DFT results

In experiments on ZnS (phase not stated), the electronic permittivity is 5.17.
Task: estimate the PBE0 result for hexagonal ZnS.
Answer: electronic permittivity 5.07

Q: What does B3LYP give for tetragonal ZnTa₂O₆ (space group P4₂/mnm)?
A: The electronic permittivity is 4.73.

In experiments on Y3Ga5O12 (Ia-3d), the electronic permittivity is 3.72 (garnet).
Q: What does HSE06 give for yttrium gallium garnet (Y₃Ga₅O₁₂)?
A: The electronic permittivity is 3.65.

When ZnO (P63mc) is measured, the electronic permittivity is 3.72.
Q: What does PBEsol give for ZnO?
A: The electronic permittivity is 5.32.

When AlP (F-43m) is measured, the electronic permittivity is 7.5 (sphalerite, derived from refractive index measurements).
Task: estimate the revPBE result for cubic AlP.
Answer: electronic permittivity 8.01

Q: What does r²SCANh give for orthorhombic BaZnF₄ (space group Cmc2₁)?
A: The electronic permittivity is 2.34.

Q: What does PBE0 give for tetragonal Li₂B₄O₇ (space group I4₁cd)?
A: The electronic permittivity is 2.41.

Measurements on CdCr2O4 (Fd-3m) find an electronic permittivity of 4.6 (cubic spinel, single crystal, infrared reflectivity fit).
Q: What does r²SCAN+U with independent particles and G0W0's gap give for spinel CdCr₂O₄ (on the r2SCAN+U structure)?
A: The electronic permittivity is 4.64.

Measurements on CdP2 (tetragonal) find an electronic permittivity of 7.7 (single crystal, along c, 300 K, infrared reflectivity oscillator fit).
Task: estimate the revPBE+D3 result for β-CdP₂ (space group P4₃2₁2).
Answer: electronic permittivity 9.70

Experimentally, MnWO4 (P2/c) has an electronic permittivity of 5.59 (monoclinic wolframite-type, single crystal, along a, 10 K, polarized infrared reflectivity).
Task: estimate the r²SCAN+U with independent particles and HSE06's gap result for MnWO4 (space group P2/c) (on the r2SCAN+U structure).
Answer: electronic permittivity 5.06

Task: estimate the revPBE result for malayaite (CaSnSiO₅).
Answer: electronic permittivity 3.45

Task: estimate the PBEsol+U result for hexagonal Ba₃NiSb₂O₉ (space group P6₃mc) (on the r2SCAN structure) (remark: on the structure from r²SCAN).
Answer: electronic permittivity 4.79

Task: estimate the PBE0 result for RTA (RbTiO(AsO₄)).
Answer: electronic permittivity 3.25

Task: estimate the revPBE result for orthorhombic BaFeF₄ (space group Cmc2₁).
Answer: electronic permittivity 2.62

Measurements on TbFeO3 (Pnma) find an electronic permittivity of 4.82 (orthorhombic perovskite, single crystal, along a, 300 K, infrared reflectivity fit).
Q: What does PBE+D3 give for orthorhombic TbFeO₃ (space group Pnma)?
A: The electronic permittivity is 12.1.

Task: estimate the PBE0 result for scheelite-type BaMoO₄ (space group I4₁/a).
Answer: electronic permittivity 3.21

Task: estimate the HSE06 result for cubic ZrTe₃O₈ (space group Ia-3).
Answer: electronic permittivity 3.96

Q: What does RPBE give for CdCl2-type NiI₂ (space group R-3m)?
A: The electronic permittivity is 5.67.

Task: estimate the r2SCAN result for natisite-type Li₂TiGeO₅.
Answer: electronic permittivity 3.49

Measurements on CdSiAs2 (I-42d) find an electronic permittivity of 11.6 (in the basal plane).
Task: estimate the r2SCAN result for chalcopyrite CdSiAs₂ (space group I-42d) (on the r2SCAN+D4 structure).
Answer: electronic permittivity 11.3

Task: estimate the HSE06+D3 result for orthorhombic BaGd₂ZnO₅ (space group Pnma).
Answer: electronic permittivity 4.12

Q: What does r2SCAN give for monoclinic BaTe₄O₉ (space group C2/c) (on the r2SCAN+rVV10 structure)?
A: The electronic permittivity is 4.21.

Q: What does RPBE give for orthorhombic PbHfO₃ (space group Pbam)?
A: The electronic permittivity is 5.87.

Q: What does HSEsol give for YInO3 (space group P63cm)?
A: The electronic permittivity is 3.82.